C₇H₃F₂N (P2₁/m), at 1 GPa by rVV10 -> lowest zone-center optical phonon frequency (negative if imaginary) 43.34 1/cm
C₂₀H₂₈Se₄ (P-1) by rVV10 -> m_e* 1.36 m0
AuBSe₂ (I-42d) by GGA-PBEsol -> D_calc 8.171 g/cm^3, mean NN distance 2.208 angstrom, a-axis length 5.572 angstrom, unit-cell edge length c 9.574 angstrom, mean bond length between the Au site and its 4 nearest neighbours 2.565 angstrom
LuNb₂Al₄ (I4/mmm), +1% biaxial strain in the (001) plane by PET-MAD-S 1.6 (machine-learned potential) -> E_strained − E_unstrained 2.455 meV/atom, direction-averaged in-plane stress σ_ip (positive for tension) 2.153 GPa
PbGeSi₄N₈ (I-4) by LDA (remark: doubtful: it includes the strain energy of another functional's geometry) -> formation energy from the elements -0.79 eV atom⁻¹
In₇P₂As₄Sb (R3m), at 2 GPa by HSE -> computed VBM–CBM gap 0.00 eV
GeCl₃ (R-3) by GLLB-SC -> computed smallest direct gap 5.539 eV
Zr₃Rh₂Pt (P4/mmm) by r²SCAN -> bulk modulus 174 GPa
FePt₅ (Cmmm) by r2SCAN+rVV10 (remark: doubtful: it includes the strain energy of another functional's geometry) -> formation energy from the elements -0.21 eV atom⁻¹
HgZn₃S₄ (P3m1), +1% biaxial strain in the (0001) plane by GLLB-SC -> m_h* (harmonic average over directions) 0.518 m0
SrH₂ (P6₃/mmc) by WC -> V/N 13.2 Å^3/atom [experiment: SrH2 (Pnma): volume 14.93 Å³/atom (293 K, diffraction)]
V₅S₈ (C2/m), +0.5% biaxial strain in the (100) plane by GGA-PBEsol -> computed VBM–CBM gap 0.00 eV
TaTiCo₆ (Pmm2), +2% biaxial strain in the (001) plane by GGA-PBEsol -> a-axis length 4.138 angstrom, cell parameter along the b axis 5.133 angstrom, unit-cell edge length c 4.425 angstrom, D_calc 10.29 g/cm^3, mean NN distance 2.451 angstrom, minimum first-shell distance around Ti 2.494 angstrom
MgAl₂GeO₆ (P-3m1), -2.4% biaxial strain in the (0001) plane by rev-vdW-DF2 -> V/N 10.4 Å^3/atom
Ag2Si3 (P-3m1), on the lattice of Pt2Si3 by GGA-PBEsol -> computed VBM–CBM gap 0.00 eV
Ru₄Si₃Ge₃ (C222) by GGA-PBEsol -> computed smallest direct gap 0.273 eV
NaYPo₂ (R-3m) by GGA-PBEsol -> bulk modulus 29 GPa
TiNiAl₄ (F222) by GGA-PBEsol (remark: without LO-TO splitting) -> ω_max(Γ) 417 1/cm
Ca₂TiO₄ (P4₁22), +1% uniaxial strain along [001] by r²SCAN -> m_e* 1.45 m0
AgCu₂PTe₄ (Ama2) by r²SCAN -> electronic density of states near the Fermi level (within about 0.4 eV) 0.460 states/eV per atom, relative energy E_rel (reference: I-42m ordering) 72.43 meV/atom
CsLaS₂ (R-3m), +1.6% biaxial strain in the (11-20) plane, other dimensions held by GGA-PBEsol -> E_strained − E_unstrained 4.416 meV/atom, direction-averaged in-plane stress σ_ip (positive for tension) 1.414 GPa
SnTeS₄ (P2/m) by HSE06+D3 -> a-axis length 6.078 angstrom, cell parameter along the b axis 3.706 angstrom, unit-cell edge length c 6.447 angstrom, D_calc 4.283 g/cm^3, mean NN distance 2.580 angstrom, lattice parameter β (conventional cell) 90.00 degrees
InGaAsSb (P3m1) by GGA-PBEsol -> electronic density of states near the Fermi level (within about 0.2 eV) 0.116 states/eV per atom
CaRuC (P4/nmm) by PET-OMat-S (machine-learned potential) -> lowest zone-center optical phonon frequency (negative if imaginary) 78.78 1/cm